Computed values

| Formula | Space group | System | Theory | Calculated bandgap [eV] | measured |
|---|---|---|---|---|---|
| BaSrCuSi₂O₇ | P2₁ | - | DFT-PBEsol | 0.36 | - |
| HfSn₂S₅Se | Cm | - | HSE06+D3 | 1.56 | - |
| fluorite-type AuIn₂(311) surface | - | film thickness 9.9 Å | DFT-PBEsol | 0.00 | bulk AuIn2 (Fm-3m): band gap 0 eV (a metal, no gap) |
| Li2AgVS3Se | Cm | - | HSEsol | 2.25 | - |
| europium tin fluoride (EuSnF₇) | P2₁ | (100) slab, film thickness 11.8 Å | DFT-HSE06 | 4.18 | - |
| potassium hexafluorogermanate (K₂GeF₆) | Fm3̄m | (110) slab, film thickness 5.8 Å | HISS | 9.74 | - |
| La6Ru2Zn | C2/m | (010) surface, 10.5 Å film | DFT-HSE06 | 0.00 | - |
| Ba₃SrCa₂ intermetallic | P4/mmm | - | vdW-DF3-opt2 | 0.00 | - |
| calcium rhodium gallium germanide (CaRh₂GaGe) | I4mm | (100) slab, film thickness 10.4 Å | WC | 0.00 | - |
| calcium gold bismuth selenide (CaAuBiSe₃) | P2₁/m | (010) slab, film thickness 4.0 Å | HSEsol | 1.95 | - |
| LiTaCoAl intermetallic | F4̄3m | - | DFT-HSE06 | 1.45 | - |
| Cd2ZnSeTe2 | Cmc21 | - | sX-LDA | 1.40 | - |